DFT results

Q: What does GGA-PBEsol give for Bi₂Pt₂O₇ (Fd-3m, cubic)?
A: The net magnetization is 0.00 μB per atom.

Task: estimate the r²SCAN+D4 result for alpha-MoO3 (Pnma) (remark: or more).
Answer: electron effective mass in the heaviest direction 50 mₑ

Task: estimate the a calculation of effective masses (r²SCAN on HSE06's structure, without spin-orbit coupling) result for BiGeAsO₆ (P312, trigonal).
Answer: r2SCAN-calculated average mh* 0.61 mₑ, electron density-of-states effective mass 0.44 mₑ, minimum directional electron effective mass 0.39 mₑ, electron effective mass in the heaviest direction 0.62 mₑ, energy of the next band above the CBM at the same k-point, relative to the CBM 1.27 eV and hole density-of-states effective mass 0.97 mₑ

Q: What does r2SCAN meta-GGA give for Ba₂MgMoN₄ (I-4, tetragonal)?
A: The average volume per atom is 17.4 A^3/atom.

Task: estimate the r²SCAN+rVV10 result for RbYO₂ (P6₃/mmc, hexagonal).
Answer: formation energy from the elements -3.02 eV atom⁻¹

Q: What does HSE06 hybrid DFT give for Tl₂MoO₄ (C2, monoclinic)?
A: The calculated energy band gap is 4.13 eV.

Q: What does r²SCAN+rVV10 give for SrSb2O2S2 (P-1)?
A: The average volume per atom is 20.6 A^3/atom.

Q: What does r²SCAN, from the optical spectrum give for Zr3CTe (Cmcm)?
A: The intraband plasma frequency is 2.56 eV.

Task: estimate the HSE06 hybrid DFT result for LiHF2 (Pnnm).
Answer: calculated min. direct gap 10.90 eV and density ρ 2.37 g/cm³
Experiment gives LiHF2 (R-3m) a density of 2.22 g/cm³.

Q: What does r2SCAN meta-GGA give for Ti₄Tc₂C₅ (P-3m1, trigonal)?
A: The r2SCAN resistivity of a square wire of width 8 nm at 300 K is 78.6 μΩ cm.

Task: estimate the linear response in r²SCAN result for Ti₅AlC₃H (P3m1, trigonal).
Answer: electron-phonon coupling constant λ 0.39

Q: What does r²SCAN+rVV10 give for AlSeBr (Pnma)?
A: The average volume per atom is 27.5 A^3/atom.

Q: What does HSE06 hybrid DFT give for SrZnGe₂O₆ (Cm, monoclinic)?
A: The net magnetization is 0.00 μB per atom.

Task: estimate the r2SCAN meta-GGA result for Li₂MgSnS₄ (I-4, tetragonal).
Answer: average volume per atom 22.3 A^3/atom

Q: What does r2SCAN meta-GGA give for TlSbS₂ (Pm, monoclinic) (gap: HSE06, wavelength: 589, thickness: 500)?
A: The calculated Kane energy parameter of the lowest vertical band-to-band transition is 0.95 eV.

Q: What does r2SCAN meta-GGA give for Na₂(N₃)Cl (C2/m, monoclinic)?
A: The formation energy from the elements is -0.78 eV atom⁻¹.

Q: What does isotropic Eliashberg theory in PBEsol give for rock-salt SnAs (Fm-3m)?
A: The superconducting Tc within the isotropic approximation to Eliashberg theory is 0.7 K.
In experiments on SnAs (Fm-3m), the superconducting temperature is 3.5 K (NaCl structure).

Task: estimate the HSE06, on the structure from r²SCAN result for trigonal Rb₂GeF₆.
Answer: ε∞ (HSE06) 2.04

Task: estimate the HSE06+D3 result for BiInSe₃ (R-3m, rhombohedral) (no spin).
Answer: calculated energy band gap 0.86 eV
Experiment gives BiInSe3 (alloy, R-3m) a band gap of 0.85 eV (film, optical).

Task: estimate the r²SCAN+rVV10 result for Li₄CdP₂ (R3m, rhombohedral).
Answer: average volume per atom 16.1 A^3/atom

Q: What does G0W0@r²SCAN (with r²SCAN's spin-orbit coupling added) give for LuAuO₂ (R-3m, rhombohedral)?
A: The calculated smallest direct gap from G0W0 with spin-orbit coupling is 3.76 eV and the calculated difference between the direct and fundamental band gaps (G0W0+SOC) is 0.00 eV.

Task: estimate the r2SCAN meta-GGA result for MgNb2O4 (Imm2) (temperature: 300).
Answer: largest principal value of the r2SCAN BTE lattice thermal conductivity tensor at 300 K 39.64 W/(m·K), κ_lat along the lowest-conductivity axis (T = 300 K, r²SCAN) 7.42 W/(m·K), r2SCAN anisotropy ratio (max/min) of the lattice thermal conductivity κL at 300 K 5.3, isotropic average of the lattice thermal conductivity tensor at 300 K without isotopic disorder (phonon Boltzmann equation, r2SCAN meta-GGA) 26.39 W/(m·K), mean phonon Γ/ω (r2SCAN, 300 K) 0.7 % and ratio of coherence conductivity κc to total lattice thermal conductivity κL at 300 K (BTE with the r2SCAN functional) 1 %

Task: estimate the HSE06 hybrid DFT result for IrICl₂ (C2/m, monoclinic).
Answer: calculated energy band gap 2.34 eV

Task: estimate the r2SCAN meta-GGA result for SrMg2Al2N4 (P4/m).
Answer: net magnetization 0.00 μB per atom

Task: estimate the phonons alone in PBEsol, at 300 K result for AuBe (P2₁3, cubic).
Answer: electronic mean free path ℓ at T = 300 K 8.0 nm

Q: What does HSE06 hybrid DFT give for Cu3VTe3S (R3m)?
A: The calculated min. direct gap is 1.51 eV.

Task: estimate the r2SCAN meta-GGA result for TiMoN (P4/nmm).
Answer: formation energy from the elements -1.18 eV atom⁻¹

Task: estimate the HSE06 hybrid DFT result for BaYAgSe3 (Cmcm).
Answer: calculated energy band gap 2.07 eV

Task: estimate the Boltzmann equation in r²SCAN result for WTeO6 (R-3) (temperature: 300).
Answer: r2SCAN direction-averaged lattice thermal conductivity κL at 300 K 27.7 W/(m·K), lattice thermal conductivity along the least conductive direction at 300 K (BTE, r2SCAN) 24.55 W/(m·K), ratio of κL in the most conductive direction to that in the least conductive at 300 K (Boltzmann transport, r²SCAN) 1.39, average phonon linewidth-to-frequency ratio at 300 K from the Boltzmann transport equation with r2SCAN 1.2 % and ratio of coherence conductivity κc to total lattice thermal conductivity κL at 300 K (BTE with the r2SCAN functional) 1 %

Q: What does r²SCAN+rVV10 give for Ba₃TcN₃ (P6₃/m, hexagonal)?
A: The net magnetization is 0.00 μB per atom.

Q: What does r2SCAN meta-GGA give for GaSnSbO₆ (P312, trigonal)?
A: The r2SCAN high-frequency relative permittivity is 4.17.

Task: estimate the optB86b-vdW result for Pm₂GeBr₂ (R-3m, rhombohedral) (remark: 4f levels left out).
Answer: calculated energy band gap 0.09 eV